Computed values

* Cu2CoO3 [Pmmn]: DFT (PBEsol) (remark: doubtful) average volume per atom 10 Å3/atom; vs expt.: volume = 9.98 Å³/atom (diffraction)
* RaCr2Bi2 [I4/mmm], 2 GPa: TM DOS near EF (about ±0.2 eV) 0.562 states/eV per atom, highest spin moment of any atom 3.691 μB
* RbFeF6 [R-3m]: hybrid DFT (HSE06) total magnetic moment per atom 0.4 μB/atom
* Ti2Pd2GaSb [Ama2]: B3PW91 calculated direct gap Eg,dir 1.341 eV
* TlSeO2F [P21/m]: DFT (PBEsol) hole effective mass (harmonic mean over directions) 1.759 m0
* FeBi2F8 [C2/m], ε_biax = +1.5% in the (001) plane, all other strains zero: DFT (PBEsol) highest spin moment of any atom 3.436 μB, elastic strain energy 3.452 meV/atom, average in-plane stress (tensile positive) 2.452 GPa
* SrNbB4 [P6/mmm]: DFT (LDA) DOS near EF (about ±0.2 eV) 0.298 states/eV per atom
* C8H10O4 [P21]: PBE0 calculated direct gap Eg,dir 7.470 eV
* CaSbO3 [R-3], +1.5% shear strain between [11-20] and [0001]: DFT (r2SCAN) absorption edge at α = 10 μm⁻¹ 2.479 eV, 589 nm reflectivity 20.33 %, n at 589 nm 2.642, extinction coefficient κ (λ = 589 nm) 0.001, n at 193 nm 2.014, extinction coefficient κ (λ = 193 nm) 1.071
* Y2Zr2O7 [C2/m]: MACE-MPA-0 (machine-learned potential) enthalpy of formation -3.6 eV per atom; vs expt.: Y2Zr2O7 (Fm-3m): formation enthalpy = -985.18 kcal/mol (298 K)
* PdCu2In2 [R-3m]: PET-OMat-S (machine-learned potential) lowest ω_opt(Γ) (< 0 if imaginary) 74.33 cm^-1
* Ge2SSe [Pmn21], -0.8% biaxial strain in the (010) plane: r²SCAN+rVV10 electron effective mass 0.30 m0